Crystal & Space group & System & expt. & Method & Remark & Top optical phonon [cm-1] \\
\hline
LaNiAl3 & I-4m2 & - & - & DFT-PBEsol & without LO-TO splitting & 399 \\
BaS$_{2}$ & #71 & +1.2% (010) biaxial strain & BaS2 (C2/c): highest zone-centre phonon 474 cm⁻¹ (nanostructure, Raman) & DFT-PBEsol & without LO-TO splitting & 473 \\
Cs2AsCl5 & I4mm & - & - & PET-MAD-S 1.6 (machine-learned potential) & without LO-TO splitting & 363 \\
BeZn3S4 & P-43m & - & - & DFT-PBEsol & without LO-TO splitting & 510 \\